Simulation summary

1. Na<sub>2</sub>NiO<sub>2</sub> in #36: r²SCAN volume per atom 11.6 A^3/atom; vs measured: volume = 11.84 Å³/atom (diffraction)
2. Nd6Cu2Al10H in P-6, no spin: r²SCAN formation energy per atom -0.46 eV/atom
3. PdSnF<sub>8</sub>(1 0 0) surface in #12: rev-vdW-DF2 valence band maximum below the vacuum level 9.36 eV
4. dilute Au in Cu (410 °C, −0.9 GPa): PBEsol (remark: positive pressure is hydrostatic tension) relaxation volume per solute atom 6.63 Å^3, jump attempt frequency 2.92 THz
5. Sr<sub>3</sub>BN<sub>3</sub> in #176: HSE06 calculated energy band gap 1.52 eV
6. RbSiHS in P21/m: r2SCAN+rVV10 net spin moment 0.00 μ_B/atom
7. Yb<sub>2</sub>MgSi<sub>2</sub>(1 1 0) surface in #127: r2SCAN+rVV10 electron work function 3.52 eV
8. Al<sub>3</sub>SiCN<sub>3</sub> in #156: r²SCAN formation energy per atom -1.28 eV/atom
9. TiN (B<sub>1</sub>) under conditions of nitrogen richness 0.4: VASP (PBEsol) {100} facet exposure percentage 100 %, avg. workfunction 3.11 eV, workfunction spread 0 meV, average surface stress τ<sub>avg</sub> 4.50 N/m
10. CeNiSi in I41md: r²SCAN volume per atom 18.9 A^3/atom
11. Ni3S2 in R32, (11-23) surface, no spin: PBE surface energy γ 0.75 J/m^2
12. WReGa in P4/nmm, (001) surface: PET-MAD transition-state energy for H<sub>2</sub> dissociation (MLIP energies and geometries) 0.61 eV, E<sub>ads</sub>(dissociated H<sub>2</sub>, adjacent fragments, MLIP//MLIP) -0.43 eV